DFT results

Within vdW-DF3-opt2, SnIrBr in #198 is found to have an atomic volume of 22 Å^3/atom.
Within r2SCAN meta-GGA, AlNbWO7 in #146 is found to have an atomic volume of 19 Å^3/atom.
Within r2SCAN meta-GGA, Ba2HgWO6 in I4/m is found to have an atomic volume of 15 Å^3/atom.
Gd3GaO6 in #36 was studied in DFT (PBE), where its atomic volume equals 14 Å^3/atom. Experiment gives it a volume of 13.89 Å³/atom (diffraction).
Within r2SCAN meta-GGA, Cr2F5 in P-1 is found to have an atomic volume of 12 Å^3/atom. Measurements on Cr2F5 (C2/c) find a volume of 12.87 Å³/atom (diffraction).
Within r2SCAN meta-GGA, CsPd2F6 in #74 is found to have an atomic volume of 17 Å^3/atom.
Within r2SCAN meta-GGA, FeNi3Be4 in #123 is found to have an atomic volume of 9 Å^3/atom.
CoBe5 in #216 was studied in r2SCAN meta-GGA, where its atomic volume equals 8 Å^3/atom.
NbCoSn in #216 was studied in DFT (PBE), where its atomic volume equals 18 Å^3/atom. As measured, it has a volume of 17.57 Å³/atom (diffraction).
Within PBE0, MgHfF6 in #123 is found to have an atomic volume of 16 Å^3/atom.
Within r²SCAN+U, iron(III) oxide (Fe2O3) in #164 is found to have an atomic volume of 11 Å^3/atom. Experimentally, Fe2O3 (R-3c) has a volume of 10.06 Å³/atom (diffraction).
Within r²SCAN+rVV10, NaMgAs in #166 is found to have an atomic volume of 23 Å^3/atom. Measurements on NaMgAs (P4/nmm) find a volume of 23.18 Å³/atom (diffraction).
Ruddlesden-Popper Sr2MnO4 was studied in r²SCAN+U, where its atomic volume equals 13 Å^3/atom. In the lab, it shows a volume of 12.80 Å³/atom (diffraction).
Ni2O(PO4) in I41/amd was studied in r²SCAN+U, where its atomic volume equals 10 Å^3/atom.
ThPtC6 in #164 was studied in r2SCAN meta-GGA, where its atomic volume equals 12 Å^3/atom.
Co2TeO6 in #149 was studied in r²SCAN+rVV10, where its atomic volume equals 10 Å^3/atom.